First-principles data

compound & space group & case & functional & remark & result & measured \\
\hline
SrCu3O4 & Cmmm & - & DFT (r2SCAN) & - & density of electronic states g(E) within roughly 0.4 eV on either side of the Fermi level 0.043 states/eV per atom; spin polarisation in the vicinity of the Fermi level 44.76 %; maximum atom-resolved spin moment 0.573 μB & - \\
TiRu$_2$NiAl$_2$ & P4mm & molybdenum at the titanium position, 1/4 substitution & r2SCAN+SOC & - & ΔE$_{sub}$ 1.97 eV & - \\
trirutile NiTa$_2$O$_6$ (001) & - & film thickness 18.0 Å & DFT (r2SCAN) & - & E$_{vac}$ − E$_{VBM}$ 7.01 eV & - \\
chalcopyrite CdSnAs$_2$ & I-42d & - & PBEsol+D3(BJ) & - & calculated E$_{LUMO}$ − E$_{HOMO}$ 0.000 eV & - \\
Cs2PbGeBr6 & I4/mmm & - & DFT (PBEsol) & - & calculated max. energy gap near E$_F$ 0.871 eV; calculated E$_{LUMO}$ − E$_{HOMO}$ 0.871 eV & - \\
Zr3TiMo2N6 & P-1 & neutral Mo-on-Zr antisite (site 2 of 2), 36-atom cell, from the pure elements & hybrid DFT (HSE06) & doubtful: it includes the strain energy of another functional's geometry & energy of formation 2.75 eV & - \\
Mg$_2$AsPO$_7$ & Cm & - & hybrid DFT (HSE06) & - & calculated max. energy gap near E$_F$ 6.247 eV; calculated E$_{LUMO}$ − E$_{HOMO}$ 6.247 eV & - \\
TaSi$_2$ & P3$_1$12 & molybdenum at the silicon position, 1/18 substitution & MVS & - & density of electronic states g(E) within roughly 0.4 eV on either side of the Fermi level 0.314 states/eV per atom & - \\
Pb$_6$SSe$_3$Te$_2$ & Pmm2 & gallium at the lead position (site 1 of 6), 1/24 substitution & hybrid DFT (HSE06) & doubtful: it includes the strain energy of another functional's geometry & ΔE$_{sub}$ 0.87 eV & - \\
Sr$_2$MnGe$_2$O$_7$ melilite & - & - & PBE0 & - & calculated max. energy gap near E$_F$ 3.901 eV; calculated E$_{LUMO}$ − E$_{HOMO}$ 3.901 eV; maximum atom-resolved spin moment 4.244 μB & band gap 3.5 eV (powder, diffuse reflectance), ordered moment 3.99 μB (for Mn, 2.5 K, neutron powder diffraction) \\
Ti$_5$Pt$_4$Pd (110) & P4/mmm & film thickness 3.9 Å & DFT (r2SCAN) & - & E$_{vac}$ − E$_F$ 4.14 eV & - \\
Cu$_3$Ge (311) & Pm-3m & film thickness 11.0 Å & HISS & - & calculated E$_g$ 0.00 eV & - \\
Zr$_4$IrGa & I422 & - & WC & - & density of electronic states g(E) within roughly 0.4 eV on either side of the Fermi level 1.118 states/eV per atom & - \\
In2Ga4As5Sb & C2 & - & r2SCAN+D3(BJ) & - & calculated max. energy gap near E$_F$ 0.381 eV; calculated E$_{LUMO}$ − E$_{HOMO}$ 0.381 eV & - \\
MnNi$_2$ (001) & I4$_1$/amd & film thickness 5.4 Å & hybrid DFT (HSE06) & - & density of electronic states g(E) within roughly 0.2 eV on either side of the Fermi level 0.254 states/eV per atom; maximum atom-resolved spin moment 4.122 μB & - \\
BeCdSn$_2$P$_4$ & I-4 & - & hybrid DFT (HSE06) & - & directional harmonic mean hole mass ⟨1/m$_h$*⟩⁻¹ 0.225 mₑ & - \\